| compound | symmetry | case | theory | remark | computed E_gap [eV] | measured |
|---|---|---|---|---|---|---|
| La2ZrSe5 (lanthanum zirconium selenide) | Pnma, No. 62 | - | DD-r²SCANH with spin-orbit coupling | - | 1.53 | - |
| LiTa3O8 (lithium tantalum oxide) | C2/c, No. 15 | - | DD-RSH-CAM with spin-orbit coupling | - | 6.07 | - |
| Tm2PbTe (thulium lead telluride) | R-3m, No. 166 | - | HSE06 | 4f levels left out | 0.00 | - |
| CuBSeS | I2_12_12_1, No. 24 | - | HSE06 | - | 2.58 | - |
| Sc3AlO6 (scandium aluminum oxide) | Ia-3, No. 206 | - | HSE06 | - | 4.81 | - |
| intermetallic Mg5Ag3 | I4/mcm, No. 140 | - | PBEsol | - | 0.00 | - |
| La8V7WO32 (lanthanum vanadium tungsten oxide) | P1, No. 1 | - | HSE06 | - | 2.49 | - |
| ε-vanadium oxyphosphate | Cc, No. 9 | - | HSE06 | - | 3.31 | - |
| half-Heusler MgLiAs | - | - | evGW0 | - | 2.61 | - |
| BaAl2Ti2O8 (barium aluminum titanium oxide) | P-3, No. 147 | - | G0W0 with spin-orbit coupling | - | 7.37 | - |
| Mg3WN4 (magnesium tungsten nitride) | Pmn2_1, No. 31 | - | HSE06 | - | 4.85 | - |
| FeAl8Si7O28 | P1 | - | PBE0 | - | 3.02 | - |
| Mn2RuGe (manganese ruthenium germanide) | F-43m, No. 216 | - | r2SCAN | - | 0.00 | - |
| CuCd2GaS4 (copper cadmium gallium sulfide) | Pmn2_1, No. 31 | - | HSE06 | - | 1.95 | - |
| Sc35IrSb18P18 | P3m1 | - | r2SCAN | - | 0.00 | - |
| ErBi3O6 | R-3 | - | HSE06 | 4f levels left out | 3.64 | - |
| Hf7TiO16 | F-43m | no spin | r²SCAN0 | - | 6.51 | - |
| AgW7Se16 (silver tungsten selenide) | Cm, No. 8 | - | r²SCAN+rVV10 | - | 0.00 | - |
| BiSc4Te3 (bismuth scandium telluride) | I4/mmm, No. 139 | - | PBEsol | - | 0.00 | - |
| SrMg2P2O8 | P2_1/c, No. 14 | - | HSE06 | - | 6.56 | - |
| Mg24Zn7MoTe32 | P-42m | - | HSE06 | - | 1.18 | - |
| Ag3InI6 (silver indium iodide) | C2, No. 5 | - | HSE06 | - | 2.24 | - |
| CuBS2 | I-42d, No. 122 | start: HSE06 | GW (G₀W₀@HSE06) | - | 2.90 | optical gap 3.61 eV (at an unstated temperature, by diffuse reflectance, on a powder) |
| Ag2ZrSe3 (silver zirconium selenide) | C2/m, No. 12 | - | DD-r²SCANH with spin-orbit coupling | - | 1.54 | - |